HfSnN2 [R3m] | DFT-r2SCAN | cell volume per atom: 16.1 A^3/atom
PbSb2O6-type CaSb2O6 [P-31m] | HSE06, of the electrons alone, at long wavelengths | optical birefringence: 0.173 | refractive index: 1.790
CaPdN [P4/nmm] | r²SCAN+rVV10 | density: 5.76 g/cm3 | decomposition energy (negative if stable): 291 meV atom⁻¹ | E_coh: 4.24 eV atom⁻¹ | D(EF): 0.80 per eV per atom
LiPdH3 [Pm-3m] | DFT-r2SCAN | cell volume per atom: 8.4 A^3/atom
LiNbAl2 [P4/mmm] | a learned potential, which relaxed it where DFT didn't | MLIP-optimized volume: 15.34 A^3/atom | formation energy after relaxation with a machine-learned potential only: -0.255 eV atom⁻¹ | ΔE_hull from MLFF-only structural relaxation: 64 meV atom⁻¹
LaAu3In4 [P4/mmm], element: La | a learned potential, harmonic, on a structure that the potential relaxed and DFT didn't | minimum optical mode frequency at Γ from a machine-learning force field (MLFF, imaginary modes negative): 37 1/cm | highest Γ-point phonon frequency without LO-TO splitting (machine-learning potential): 169 1/cm | lowest phonon frequency at cell-doubling wavevectors from a machine-learning potential (negative if imaginary): 24 1/cm | frequency of the most unstable phonon mode with a machine-learned interatomic potential (negative, or 0 if all modes are stable): 0 1/cm | phonon ω_max (MLIP): 187 1/cm | average vibrational frequency calculated with a machine-learned force field: 102 1/cm
Sr4N2IF [R-3m] | DFT-r2SCAN | cell volume per atom: 22.8 A^3/atom
Rb2MgGeBr6 [P-3m1] | DFT-HSE06 | calculated energy gap: 3.86 eV
LiTaH4 [R-3m], element: H | PET-MAD, harmonic, on a structure that the potential relaxed and DFT didn't | minimum optical mode frequency at Γ from a machine-learning force field (MLFF, imaginary modes negative): 196 1/cm | highest Γ-point phonon frequency without LO-TO splitting (machine-learning potential): 1587 1/cm | lowest phonon frequency at cell-doubling wavevectors from a machine-learning potential (negative if imaginary): 49 1/cm | frequency of the most unstable phonon mode with a machine-learned interatomic potential (negative, or 0 if all modes are stable): 0 1/cm | phonon ω_max (MLIP): 1616 1/cm | average vibrational frequency calculated with a machine-learned force field: 848 1/cm
Li3DySb2 [P-3m1] | DFT-r2SCAN | density: 5.55 g/cm3 | decomposition energy (negative if stable): -13 meV atom⁻¹ | D(EF): 0.01 per eV per atom
Cs2NiVI6 [Fm-3m] | r²SCAN+rVV10 | density: 5.22 g/cm3 | decomposition energy (negative if stable): 98 meV atom⁻¹ | E_coh: 3.01 eV atom⁻¹
Mg3Si6P8 [P4332] | r²SCAN+rVV10 (remark: without LO-TO splitting) | maximum zone-center phonon frequency (no LO-TO splitting): 529 1/cm
ThGe [Cmcm] | DFT-r2SCAN | cell volume per atom: 26.1 A^3/atom [measured: ThGe (Fm-3m): volume 27.45 Å³/atom (diffraction)]
Rb2PtI6 [Fm-3m] | DFT-HSE06 | calculated energy gap: 1.03 eV [measured: band gap 1.33 eV (powder)]
Zr2NbO2N3 [Cmcm] | DFT-r2SCAN | calculated energy gap: 1.75 eV
TlBa2BiS4 [P2/c] | DFT-HSE06 | calculated energy gap: 2.29 eV